Simulation summary

| Crystal | Symmetry | System | Method | Remark | Result | observed |
|---|---|---|---|---|---|---|
| 2H-tungsten disulfide | - | 2D sheet, 1 layer thick | LDA | - | ionization potential 5.95 eV | WS2 (R3m): ionisation energy 5.74 eV (film, 1 layer) |
| cubic ordered LiBr₀.₇₅Cl₀.₂₅ | Pm3̄m | - | PBE | - | transverse speed of sound in a polycrystal 2.326 km/s; elastic Debye temperature 283.0 K | - |
| (010)-oriented monoclinic ordered CdSe₀.₄Te₀.₆ surface | Cm | d_slab = 6.9 Å | LDA | doubtful: it includes the strain energy of another functional's geometry | surface energy 0.37 J/m² | - |
| trigonal MoSe₃TeW | P3m1 | V_W⁰ (next to 6 Se), pure-element reservoirs, 36-atom supercell | PET-OMat-S+D3(BJ) (machine-learned potential) | - | defect formation energy 4.15 eV | - |
| ZrTe2 | P-3m1 | sheet, 3 layers | rSCAN | - | work function 5.05 eV | - |
| monoclinic ordered Zr₀.₄Ti₀.₆N | C2/m | Zr_Ti⁰ (site 1 of 2), periodic cell with 30 atoms | r2SCAN | - | mean outward shift of the defect site's first shell of neighbours 0.053 Å; largest shift of a host atom 0.053 Å | - |
| cubic zinc thioaluminate | Fd3̄m | V_Zn⁰, pure-element reservoirs, 28-atom supercell | r2SCAN | - | defect formation energy 4.25 eV | - |
| orthorhombic TiAl₂ intermetallic | Cmcm | (001) face, d_slab = 9.4 Å | PBEsol | - | mean distance to the nearest neighbour 2.711 Å; distance between the film's outermost nuclei 7.553 Å; shortest distance between two atoms 2.678 Å | - |
| trigonal Pb₃SSeTe | P3m1 | Se_Pb⁰ (next to 3 S and 3 Se), pure-element reservoirs, 24-atom supercell | PET-OMat-S (machine-learned potential) | - | defect formation energy 2.16 eV | - |
| LiO4Br | - | S substituting for Br in a sheet, 1 in 4 | HSE06 | - | calculated widest gap near the Fermi level 3.806 eV; calculated gap between filled and empty levels 1.426 eV; net spin moment of the cell 1 μB; largest spin moment on one atom 0.229 μB | - |
| rhombohedral AsB₁₂P | R3m | Si_B (site 1 of 4), 1 out of 48 | r2SCAN | - | lattice constant a 6.101 Å; lattice constant c 11.96 Å; mean distance from the doped site to its 6 nearest neighbours 2.008 Å; change in volume per atom 2.038 % | - |
| thortveitite-type yttrium disilicate | - | - | PBEsol | - | volume 12.9 Å³ per atom | volume 12.92 Å³/atom (280 K, diffraction) |
| rhombohedral Ga₂ScInO₆ (gallium scandium indium oxide) | R3 | - | PBE | - | energy of formation -2.14 eV per atom | - |
| rhombohedral Li₅Sn₂ intermetallic | R3̄m | V_Li⁰ (next to 5 Li and 3 Sn), periodic cell with 28 atoms | r2SCAN | - | density of states within about 0.4 eV of the Fermi level 0.178 states/eV per atom | - |
| (010)-oriented monoclinic Bi₂Sb₂Se₃Te₃ surface | Cm | d_slab = 6.3 Å | PBE | - | ionization potential 4.90 eV | - |
| trigonal ordered HgS₀.₆₂₅Se₀.₃₇₅ | P3m1 | As_S (site 2 of 5), 20% As-doped | PBEsol | - | lattice constant a 4.216 Å; lattice constant c 28.00 Å; mean distance from the doped site to its 4 nearest neighbours 2.593 Å; change in volume per atom 0.818 % | - |
| CuAu-ordered GaSb₀.₅As₀.₅ | - | Sbᵢ⁰, periodic cell with 32 atoms | PBE+D3(BJ) | doubtful: the moment doesn't fit the electron count, so bands are partly filled on this k-mesh | calculated gap between filled and empty levels 0.000 eV | - |
| δ-Al3Ni2 | P-3m1 | neutral Ni vacancy, 30-atom cell, Ni-rich | PBE | - | defect formation energy 2.01 eV | - |
| trigonal ordered Hg₀.₅Zn₀.₅Se | P3m1 | Sb_Se (next to 3 Hg and 1 Zn), 1 out of 16 | MACE-MPA-0 (machine-learned potential) | - | substitution energy 1.38 eV | - |
| Si3Ge3N8 | R3 | neutral N vacancy (next to 2 Ge and 1 Si), 28-atom cell | PBE+D3(BJ) | - | net spin moment of the cell 1 μB; largest spin moment on one atom 0.070 μB | - |
| Cs3Rb3Cl3IBr2 | Cmm2 | (100) surface, 8.7 Å film | HSE06 | - | electron affinity 1.05 eV | - |
| rhombohedral BiGaO₃ (bismuth gallium oxide) | R3c | (112̄0) face, d_slab = 5.5 Å | PBEsol+D3 | - | electron affinity 2.62 eV | - |
| Hf2ZrTi2N5 | Imm2 | - | r2SCAN | - | volume 10.9 Å³ per atom | - |
| In2CS | R3m | (11-20) surface, 11.5 Å film | LDA | - | electron affinity 4.79 eV | - |